crystal; space group; system; method; remark; result; experiment
BiCl3; Pm-3m; +2% biaxial strain in the (001) plane; DFT (PBE); -; volume 41.5 A^3/atom; unstrained BiCl3 (Pna21): volume = 27.58 Å³/atom (diffraction)
FePtNi₆; Fm-3m, No. 225; -; MACE-MPA-0 (machine-learned potential); -; enthalpy of formation -0.06 eV/atom; -
BAlAsN; P3m1; -; DFT (PBEsol); -; enthalpy of formation -0.61 eV/atom; -
LuBi₂O₄Cl; P4/mmm, No. 123; (001) plane strained biaxially by -1.5%, remaining dimensions unchanged; DFT (PBE); -; "lowest optical-branch frequency at the BZ center (negative for an imaginary mode) 56.86 cm^-1; average ε_∞ 5.463"; -
manganese aluminum boride MAB phase; Cmmm, No. 65; uniaxial strain ∥ [100]: +1%; DFT (LDA); -; magnetic moment per atom 0.12 Bohr magnetons per atom; -
W₂MoSi₆; C222, No. 21; +0.8% (100) biaxial strain; r2SCANh; -; calculated E_g^dir 1.076 eV; -
Sn₃Te₂; P2₁/m, No. 11; -; RPBE; doubtful: it includes the strain energy of another functional's geometry; enthalpy of formation -0.06 eV/atom; -
zirconium germanate; P-4m2, No. 115; -; HSE06@PBE; -; calculated E_g 2.69 eV; -
rutile-type magnesium hydride; -; under 4 GPa; vdW-DF-C09; -; calculated E_g 3.68 eV; -
Y2InGaO6; P-6m2; -; HSE06@PBE; -; calculated E_g^dir 3.950 eV; -
Fe3Co2Ni7; Pmmm; -; DFT (PBEsol); -; "electronic DOS in a window of about ±0.4 eV centered on the Fermi energy 0.810 states/eV per atom; spin polarization near the Fermi level -57.23 %; maximum spin magnetic moment on a single atom 2.827 Bohr magnetons"; -
corundum-type gallium(III) oxide; -; -1.2% (0001) biaxial strain; DFT (PBEsol); -; volume 9.6 A^3/atom; unstrained Ga2O3 (C2/m): volume = 10.44 Å³/atom (273 K, diffraction)